Computed values

Crystal & Space group & System & measured & Method & Remark & Resistivity ρ at 300 K [μΩ-cm] \\
\hline
rhombohedral BaCaGaPd & R3m & - & - & r²SCAN & - & 71.8 \\
TaGeSi & C2/c & - & TaGeSi (P6222): resistivity 60 μΩ cm (298 K) & r²SCAN & - & 31.0 \\
Pt2CuZn & Pmm2 & - & - & r²SCAN & - & 5.5 \\
tetragonal Ge$_2$IrLaPt & I$\bar{4}$m2 & - & - & r²SCAN & - & 70.6 \\
monoclinic Al$_5$CuRh$_2$ & Pm & - & - & GGA-PBEsol & - & 15.1 \\
orthorhombic BaMg$_4$Sr & Imm2 & - & - & r²SCAN & - & 43.4 \\
tetragonal CdOSc$_2$Zr & P4/mmm & - & - & GGA-PBEsol & - & 24.1 \\
SrMgAg & P4/nmm & - & - & GGA-PBEsol & - & 13.5 \\
cubic NbO & Pm$\bar{3}$m & at 7.5 GPa & NbO (Pm-3m) at ambient pressure: resistivity 21 μΩ cm (295 K) & GGA-PBEsol & - & 13.2 \\
tetragonal PtRh$_2$Sn & P4/mmm & - & - & r²SCAN & - & 20.0 \\
orthorhombic CuLa$_2$PdZn$_4$ & Amm2 & - & - & r²SCAN & - & 45.7 \\
Ge2W & I4/mmm & - & - & GGA-PBEsol & - & 33.8 \\
YRhPt & Imma & - & - & r²SCAN & - & 37.5 \\
cubic Ca$_3$InO & Pm$\bar{3}$m & at 4 GPa & - & r²SCAN & - & 37.3 \\
tetragonal AuNi$_5$Sn$_2$ & I4/mmm & - & - & GGA-PBEsol & - & 21.5 \\
tetragonal BaCuSr$_2$ & P4mm & - & - & GGA-PBEsol & - & 47.1 \\
orthorhombic MoPt$_2$W & Pmm2 & - & - & r²SCAN & - & 17.9 \\
CsCl-type PdLi & Pm-3m & - & - & r²SCAN & - & 2.7 \\
TaMoAs2 & Imm2 & +1% biaxial strain in the (100) plane & - & r²SCAN & - & 27.7 \\
hexagonal AlGa$_3$Sr$_2$ & P$\bar{6}$m2 & - & - & GGA-PBEsol & - & 35.8 \\
cubic CuIr$_7$ & Fm$\bar{3}$m & - & - & GGA-PBEsol & - & 14.2 \\
trigonal Al$_7$Ru$_2$ & P$\bar{3}$1m & - & - & GGA-PBEsol & doubtful & 25.6 \\
CsCl-type ScZn & - & - & - & r²SCAN & - & 20.1 \\
Ag7Cu & Fm-3m & on the lattice of Pt7Cu & - & r²SCAN & - & 1.5 \\